DFT results

r2SCAN run on orthorhombic LaSn3Si3 (space group Cmc21, orthorhombic) finished: enthalpy of formation = -0.07 eV per atom
r²SCAN+rVV10 run on hexagonal aluminum monotelluride (AlTe) (space group P63/mmc, hexagonal) finished: theoretical density = 4.09 g/cm^3, cohesive energy of the solid = 3.56 eV per atom
r2SCAN run on rhombohedral AlSnTe (space group R-3m, rhombohedral) finished: theoretical density = 4.51 g/cm^3, energy above the convex hull of competing phases = 46 meV per atom, cohesive energy of the solid = 3.29 eV per atom
r2SCAN run on hexagonal Sr3La2Sb4 (space group P63/mmc, hexagonal) finished: net magnetization = 0.00 μ_B/atom
r²SCAN+U run on trigonal CsCr3O8 (space group P-3m1, trigonal) finished: V/N = 17.1 Å^3/atom; vs observed: CsCr3O8 (Pnma): volume 15.12 Å³/atom (diffraction)
r²SCAN+rVV10 run on MoNi3As3 (space group P1) finished: enthalpy of formation = -0.26 eV per atom
r2SCAN run on orthorhombic Y2FeRuC2 (space group Pmmm, orthorhombic) finished: theoretical density = 6.13 g/cm^3, energy above the convex hull of competing phases = 86 meV per atom, cohesive energy of the solid = 6.02 eV per atom, DOS at E_F = 0.49 per eV per atom
r2SCAN run on monoclinic Sr2IrO5 (space group P21/c, monoclinic) finished: computed band-gap energy = 0.88 eV
r²SCAN+U+rVV10 run on Ti2SnO4 (space group Pmma) finished: computed band-gap energy = 0.00 eV
r²SCAN+rVV10 run on monoclinic Rh2OS2 (space group C2/c, monoclinic) finished: theoretical density = 6.76 g/cm^3, energy above the convex hull of competing phases = 69 meV per atom, cohesive energy of the solid = 4.82 eV per atom
r2SCAN run on rhombohedral Nb4Mn3Be6 (space group R-3m, rhombohedral) finished: V/N = 12.4 Å^3/atom
r2SCAN run on monoclinic Al3VO7 (space group C2, monoclinic), (10-1) slab finished: surface energy = 1.21 J/m²
r²SCAN+rVV10 run on monoclinic Y2Mg3P4 (space group P2/m, monoclinic) finished: enthalpy of formation = -1.23 eV per atom
r2SCAN run on tetragonal LiBe4H3(BH4)6 (space group P-4, tetragonal) finished: computed minimum direct band gap = 5.74 eV
r²SCAN+rVV10 run on orthorhombic BiRu2O5 (space group Pnma, orthorhombic) finished: net magnetization = 0.00 μ_B/atom
r²SCAN+rVV10 run on orthorhombic BiSbSe3 finished: theoretical density = 6.73 g/cm^3, energy above the convex hull of competing phases = 5 meV per atom, cohesive energy of the solid = 3.05 eV per atom
r2SCAN run on rhombohedral ordered CdCr2Te0.5S3.5 (space group R3m, rhombohedral) finished: computed band-gap energy = 0.96 eV
r2SCAN run on α-quartz germania (space group P3221, trigonal) finished: theoretical density = 4.26 g/cm^3, cohesive energy of the solid = 4.95 eV per atom; vs observed: density 4.228 g/cm³ (hexagonal, α-quartz type), cohesive energy 4.9094 eV per atom (hexagonal, 0 K)
r2SCAN run on Ca5MgFe4(CO3)12 (space group P-1) finished: enthalpy of formation = -1.94 eV per atom
r²SCAN+U run on trigonal YCuCdAs2 (space group P3m1, trigonal) finished: V/N = 21.7 Å^3/atom
r²SCAN+U run on rhombohedral Li6MgNiCr6O14 (space group R-3, rhombohedral) finished: enthalpy of formation = -2.36 eV per atom
HSE06 run on tetragonal GaRuO4 (space group I41md, tetragonal) finished: net magnetization = 0.00 μ_B/atom
HSE06 run on monoclinic Rb8Cu3Pd9S16 (space group P2/m, monoclinic) finished: computed minimum direct band gap = 1.52 eV
r²SCAN+rVV10 run on orthorhombic In2SiTe5 (space group C2221, orthorhombic) finished: theoretical density = 5.36 g/cm^3, energy above the convex hull of competing phases = 43 meV per atom, cohesive energy of the solid = 3.10 eV per atom